First-principles data

crystal  space group  method  formation energy [eV/atom]  experimental value
RbKCaPbO₄  P2/m  DFT-r2SCAN  -1.82  -
Mg₂Pt  C2/c  DFT-HSE06  -0.70  Mg2Pt (I4/mcm): formation enthalpy -196 kJ/mol, or -0.676 eV per atom (at 298 K, by solution calorimetry)
Sr₄PbTeSe₄  I4/m  PET-OMAD-S (machine-learned potential)  -1.70  -
Ba₂HgO₂Br₂  C2/m  SevenNet-0 (machine-learned potential)  -2.03  -
BeZnSi2Sb2P2  C2  DFT-HSE06  -0.13  -
VTa₄NbC₆  P3̄m1  r2SCAN+D3(BJ)-ATM  -0.70  -
BaSr4N2Se2  C2/m  DFT-PBEsol  -1.19  -
ordered Pb₂CdS₁.₅Se₁.₅  C2/m  DFT-r2SCAN  -0.67  -
VMoSe₂Te₂  P6̄m2  rev-vdW-DF2  -0.45  -
Cs3KAg2As2  Pm  DFT-r2SCAN  -0.48  -
La₂OS₂  Ibam  DFT-r2SCAN  -2.99  -
KRbLi₂ZrTe₄  P2  DFT-HSE06  -1.16  -